At the PBEsol level, Pb₂ZnHgTe₄ in P2/m shows a mean atomic volume of 28.9 Å3/atom.
At the r2SCAN level, MoPt₂ in Immm shows a mean atomic volume of 15.2 Å3/atom. In the lab, it shows a volume of 14.77 Å³/atom (diffraction).